WMo$_2$Se$_2$Te$_4$ (P$\bar{6}$m2); r2SCAN+rVV10; atomic volume 25 Å³/atom
ScCuHfSe$_4$ (Imma); MACE-MPA-0+D3(BJ) (machine-learned potential); atomic volume 23 Å³/atom
silicon(IV) oxide (P6$_2$22); DFT-r2SCAN; atomic volume 14 Å³/atom [experiment: volume 13.23 Å³/atom (diffraction)]
Fe3Pt (P4/mmm); EAM (force field); atomic volume 12 Å³/atom [experiment: Fe3Pt (Pm-3m): volume 12.97 Å³/atom (diffraction)]
WC-type molybdenum monophosphide, (11$\bar{2}$0) biaxial strain, ε = +2%; PBEsol+SOC; atomic volume 14 Å³/atom [experiment: unstrained MoP (P-6m2): volume 14.35 Å³/atom (diffraction)]
CrNi$_8$ (I4/mmm); PET-OMat-S (machine-learned potential); atomic volume 11 Å³/atom
TaPtTe$_4$ (P2/m); rev-vdW-DF2; atomic volume 27 Å³/atom
SbNS$_2$F$_6$ (C2/m), pressurized to 4 GPa; PET-OMat-S+D3(BJ) (machine-learned potential); atomic volume 14 Å³/atom
TaPt$_3$Se$_8$ (C2/m); rVV10; atomic volume 23 Å³/atom
FrAgSnCl2F4 (C2), -0.8% biaxial strain in the (001) plane; r2SCAN+rVV10; atomic volume 25 Å³/atom
Ca$_5$Cd$_4$Al (P4/mmm); DFT-HSE06; atomic volume 28 Å³/atom
iron disilicide (I4/mmm); DFT-PBEsol; atomic volume 11 Å³/atom [experiment: FeSi2 (P4/mmm): volume 12.47 Å³/atom (diffraction)]